Simulation summary

## rhombohedral bismuth nickelate (BiNiO3) (space group R3m), on the lattice of BiFeO3
GGA-PBEsol results
magnetic moment: 0.06 μB per atom

## NaCl-type plutonium monoantimonide, +0.75% biaxial strain in the (001) plane
r²SCAN results
magnetic moment: 2.51 μB per atom
experimental value: unstrained PuSb (Fm-3m): saturation moment per atom = 0.335 μB (magnetization along the easy [100] axis)

## tetragonal MnNi5Ga4 (space group P4/mmm), at 10 GPa
r²SCAN results
magnetic moment: 0.47 μB per atom

## tetragonal Mn5CoPd3Pt (space group P4mm)
HSE results
magnetic moment: 2.37 μB per atom

## hexagonal MoAu5 (space group P-62m)
optB88-vdW results
magnetic moment: 0.15 μB per atom

## Ti2Si2O7 (space group C2/m), +2.25% uniaxial strain along [010]
MS-B86bl results
magnetic moment: 0.18 μB per atom

## hexagonal TiMoS2Te2 (space group P-6m2), +0.75% biaxial strain in the (0001) plane
r2SCAN+rVV10 results
magnetic moment: 0.03 μB per atom

## orthorhombic MnGa2SbO8 (space group Cmmm), at 15 GPa
HSEsol results
magnetic moment: 0.17 μB per atom

## monoclinic HfTa2TiO8 (space group P2/m)
PBEsol+SOC results
magnetic moment: 0.12 μB per atom

## Ti2Fe2Ir2SnAl (space group P-4m2), -1% uniaxial strain along [110]
r²SCAN results
magnetic moment: 0.13 μB per atom

## orthorhombic iron(II) molybdate (FeMoO4) (space group Cmcm)
r²SCAN results
magnetic moment: 0.67 μB per atom

## cubic Fe2MnNi (space group Fm-3m), on the lattice of Fe2MnPt
WC results
magnetic moment: 2.41 μB per atom

## tetragonal PuRh2Si2 (space group I4/mmm), +3% biaxial strain in the (100) plane
TASK results
remark: not the ground state
magnetic moment: 1.16 μB per atom

## trigonal K2PbMnV2O8 (space group P-3m1)
r²SCAN results
magnetic moment: 0.36 μB per atom

## orthorhombic YCo (space group Cmcm), on the lattice of YAl
GGA-PBEsol results
magnetic moment: 0.34 μB per atom
experimental value: YCo (amorphous): saturation moment per atom = 0.3 μB (film, 4.2 K)

## tetragonal Mn4Fe (space group I4/m)
BLYP results
magnetic moment: 1.13 μB per atom

## orthorhombic Co4IrNiAl2 (space group Cmmm)
PBEsol+SOC results
magnetic moment: 0.35 μB per atom

## hexagonal VPd3 (space group P63/mmc)
LDA results
magnetic moment: 0.00 μB per atom

## rhombohedral NiMoF6 (space group R-3), -1.2% uniaxial strain along [0001]
r²SCAN results
magnetic moment: 0.00 μB per atom

## trigonal KYCoCl6 (space group P312)
BEEF-vdW results
magnetic moment: 0.33 μB per atom

## orthorhombic FePt5 (space group Cmmm), spins ferromagnetic
LDA results
magnetic moment: 0.74 μB per atom

## tetragonal Fe3CoPd2Ni6 (space group P4mm), +1.5% biaxial strain in the (110) plane, other dimensions held
HSE results
magnetic moment: 1.46 μB per atom

## monoclinic Rh4Ni3 (space group Cm), at 5 GPa
r²SCAN results
magnetic moment: 0.60 μB per atom

## UCoSb2 (space group P4/nmm)
HSE results
remark: not the ground state
magnetic moment: 0.80 μB per atom